LiLaSiS4 (Ama2): theory against experiment

Band gap: calculated: HSEsol 3.50 eV; r2SCAN+rVV10 2.88 eV; DFT (PBE) 2.47 eV; hybrid DFT (HSE06) 3.55 eV; DFT (r2SCAN) 2.90 eV | measured: 3.71 eV